First-principles data

WMoGe2Si2 (Cm), ε_biax = +2% in the (001) plane by PET-OMat-S (machine-learned potential) => volume 15 Å³/atom
Sn3Si7 (R3m), ε_biax = -0.8% in the (0001) plane by PET-OMat-S (machine-learned potential) => volume 24 Å³/atom
Hf2WTiO8 (Pm), -1.6% biaxial strain in the (001) plane by PET-OMat-S (machine-learned potential) => volume 12 Å³/atom
NaGdGa6 (P4/mmm), ε_biax = -1.5% in the (110) plane by PBE => volume 19 Å³/atom
8H-SiC (P63mc), ε_biax = -1.5% in the (10-10) plane by EDIP (force field) => volume 10 Å³/atom [lab value: unstrained SiC (8-layer polytype, P63mc): volume 10.34 Å³/atom (diffraction)]
SnF2Br2 (Cmmm), ε_biax = -1.2% in the (010) plane by rVV10 => volume 28 Å³/atom
Au (Fm-3m) by revPBE => volume 18 Å³/atom [lab value: volume 16.88 Å³/atom (293 K, diffraction)]
TiS (P-6m2), +2% uniaxial strain along [0001] by PBE => volume 15 Å³/atom [lab value: unstrained TiS (R-3m): volume 14.86 Å³/atom (diffraction)]
TaMo3N4 (P-3m1) by PBE => volume 10 Å³/atom
Sn5Si3 (P3m1), +0.75% biaxial strain in the (0001) plane by PBEsol => volume 29 Å³/atom
SrZrC2I2 (Cm), ε_biax = +0.8% in the (001) plane by PBE+D3(BJ) => volume 25 Å³/atom
GeBiSbSe4 (I-4m2) by PET-OMAD-S (machine-learned potential) => volume 26 Å³/atom